When ordered Hf0.5Ti0.5WSi2 (space group Pm) is calculated with PET-OMat-S (machine-learned potential), the incompressibility is 179 GPa. We ran GGA-PBEsol on Mn2PdPtNi4 (space group Pmm2) and found that its ΔH_f is -0.1 eV per atom. When WSbO5 (space group Pnma) is calculated with r²SCAN (remark: doubtful: it includes the strain energy of another functional's geometry), the ΔH_f is -1.7 eV per atom. We ran GGA-PBEsol on MgZn2In2O6 (space group R3m) (+2.4% biaxial strain in the (0001) plane) and found that its (0001) out-of-plane strain is -2.062 %. We ran SCAN on KScHf2O6 (space group Amm2) and found that its calculated band gap is 3.9 eV. When LuYAl2O6 (space group Fm-3m) (P = 8 GPa) is calculated with GGA-PBEsol, the calculated band gap is 3.0 eV. We ran MACE-MPA-0 (machine-learned potential) on ScN (space group P63/mmc) (P63/mmc symmetry prior to optimization) and found that its modulus of rigidity (Hill average) is 85.20 GPa, its Hill-averaged Young's modulus is 220.9 GPa, its energy relative to the rock-salt phase is 278.9 meV atom⁻¹, its ν_H is 0.296, its longitudinal acoustic velocity (polycrystalline average) is 8.288 km s⁻¹ and its aggregate shear-wave velocity V_S is 4.457 km s⁻¹. We ran GGA-PBEsol on Zr3CN (space group R-3) ((0001) biaxial strain, ε = -2%) and found that its a-axis lattice constant is 5.538 angstrom, its unit-cell parameter c is 16.02 angstrom, its density is 7.015 g cm⁻³, its mean nearest-neighbour distance is 2.250 angstrom, its shortest C nearest-neighbour distance is 2.257 angstrom and its longest center-to-vertex distance in the C coordination polyhedron is 2.295 angstrom. When ScAl3N4 (space group Pm-3m) (at 8 GPa) is calculated with r²SCAN, the calculated band gap is 2.5 eV. When HfNiGe (space group F-43m) is calculated with r²SCAN, the volume is 16 Å^3/atom. When KLaRu2O6 (space group P4/mmm) (uniaxial strain ε = +1.2% along [001]) is calculated with GGA-PBE, the a-axis lattice constant is 3.985 angstrom, the unit-cell parameter c is 7.826 angstrom, the density is 6.361 g cm⁻³, the mean nearest-neighbour distance is 2.122 angstrom, the shortest O nearest-neighbour distance is 1.897 angstrom and the longest center-to-vertex distance in the O coordination polyhedron is 2.015 angstrom. When ordered Hf0.25Zr0.75O2 (space group P2) is calculated with GGA-PBEsol (remark: doubtful), the directionally averaged hole effective mass (harmonic mean) is 2.656 m_0. We ran GGA-PBE on ordered Ge0.4Sn0.6 (space group R-3m) (remark: doubtful) and found that its D(E) averaged from about 0.2 eV below to about 0.2 eV above E_F is 0.082 states/eV per atom. We ran LDA on ordered Sc0.5Al0.5N (space group P-6m2) and found that its calculated band gap is 1.6 eV. When hexagonal-diamond Ge (uniaxial strain ε = +3% along [11-20]) is calculated with PET-OMAD-S (machine-learned potential), the strain energy is 5.692 meV atom⁻¹ and the uniaxial stress (tension positive) is 2.633 GPa. When ScBN2 (space group P3m1) is calculated with GW (G0W0 from PBE), the calculated min. direct gap is 3.043 eV. We ran rVV10 on ScVBr6 (space group P-31m) and found that its a-axis lattice constant is 6.526 angstrom, its unit-cell parameter c is 6.391 angstrom, its density is 4.053 g cm⁻³, its mean nearest-neighbour distance is 2.586 angstrom, its shortest V nearest-neighbour distance is 2.574 angstrom and its longest center-to-vertex distance in the V coordination polyhedron is 2.574 angstrom. When GaAlNP (space group Pmm2) ((001) biaxial strain, ε = -1%) is calculated with GGA-PBEsol, the longest center-to-vertex distance in the Ga coordination polyhedron is 2.266 angstrom and the (001) out-of-plane strain is 1.137 %. When fluorite-type LuH2 is calculated with GGA-PBE, the volume is 10 Å^3/atom. Experiment gives it a volume of 10.62 Å³/atom (diffraction). When MnCoSb2As2 (space group Pm) (P = 16 GPa) is calculated with r²SCAN, the D(E) averaged from about 0.2 eV below to about 0.2 eV above E_F is 0.423 states/eV per atom, the spin polarization P close to the Fermi level is -51.74 % and the highest spin magnetic moment among all atomic sites is 2.014 μB. We ran LDA on B5AlN6 (space group R3) and found that its directionally averaged hole effective mass (harmonic mean) is 0.733 m_0. We ran AM05 on MnPtAgGe (space group F-43m) and found that its ΔH_f is 0.0 eV per atom. We ran revTPSS on SrZrPt2Ga2 (space group Imm2) (P = 0.5 GPa) and found that its calculated band gap is 0.0 eV. We ran r²SCAN on CoNiTi2O6 (space group R3) (uniaxial strain ε = +2.4% along [0001]) (remark: not the ground state) and found that its a-axis lattice constant is 5.013 angstrom, its unit-cell parameter c is 14.11 angstrom, its density is 5.020 g cm⁻³, its mean nearest-neighbour distance is 1.903 angstrom, its shortest O nearest-neighbour distance is 1.865 angstrom and its longest center-to-vertex distance in the O coordination polyhedron is 2.172 angstrom.